In the lab, Bi2Se2Te (alloy, R-3m) shows a band gap of 0.25 eV (ARPES at 10-80 K). Within HSE06@PBE, skippenite (Bi2Se2Te) (space group R-3m) is found to have a computed band gap of 0.95 eV.
The (010) surface plane of β-Ag2Te (4.4 Å slab) was studied in PBEsol, where its mean nearest-neighbor separation equals 2.708 angstrom, its vertical distance between the film's topmost and bottommost nuclei equals 3.215 angstrom and its shortest nearest-neighbor distance equals 2.684 angstrom.
A thin film exposing the (101) face of hafnium oxide HfO2 (~9 Å thick) was studied in TPSS, where its conduction band minimum below the vacuum level equals 2.35 eV.
The (110) surface plane of B2 CoHf (space group Pm-3m) (8.8 Å slab) was studied in PBEsol (remark: not the ground state), where its WF equals 4.02 eV.
The (010) surface plane of Ti5CN4 (space group Immm) (6.4 Å slab) was studied in PBE, where its WF equals 3.08 eV.
The (110) surface of HfTiSi4 (space group F222) (4.2 Å film) was studied in PET-OMat-S (machine-learned potential), where its E_surf equals 1.79 J m⁻².
Within PBE+D3(BJ), Te substituting for Br in HgBrI (space group P-4m2) (12.5% Te) is found to have a net μ_spin per cell of 1 Bohr magnetons and a maximum local spin moment of 0.328 Bohr magnetons.
InGa3Sb4 (space group Pmm2) was studied in PBE, where its B0 equals 42 GPa.
Within LDA, a nanosheet of cadmium chloride CdCl2 (space group R-3m) (5-layer-thick film) is found to have an ionization potential (IP) of 8.09 eV.
the lithium magnesium hydride LiMgH3 (space group R3c) was studied in PBE+D3, where its computed band gap equals 4.17 eV.
Within PBEsol, the (010) surface of CsGaSe3 (space group P21/c) (19.2 Å film) is found to have an E_surf of 0.11 J m⁻².
Neutral interstitial P in In2PSb (space group R3m) (28-atom supercell) was studied in PBEsol, where its maximum host-atom displacement equals 1.638 angstrom.
A neutral Cu vacancy in AgCuNiAl (space group F-43m) (32-atom cell, from the pure elements) was studied in rSCAN (remark: doubtful: it includes the strain energy of another functional's geometry), where its ΔEf equals 0.76 eV.
The (010) surface plane of Al4PAs3 (space group Cm) (4.0 Å slab) was studied in PBE, where its mean nearest-neighbor separation equals 2.369 angstrom, its vertical distance between the film's topmost and bottommost nuclei equals 2.601 angstrom and its shortest nearest-neighbor distance equals 2.304 angstrom.
The (100) surface of In3P2As (space group Imm2) (6.3 Å film) was studied in revPBE (remark: doubtful: it includes the strain energy of another functional's geometry), where its E_surf equals 0.48 J m⁻².
Within PBE, Y2AlSc4N7 (space group C2/m) (remark: doubtful: the gap is so narrow that the bands may be inverted) is found to have a CBM effective mass of 0.24 m_0.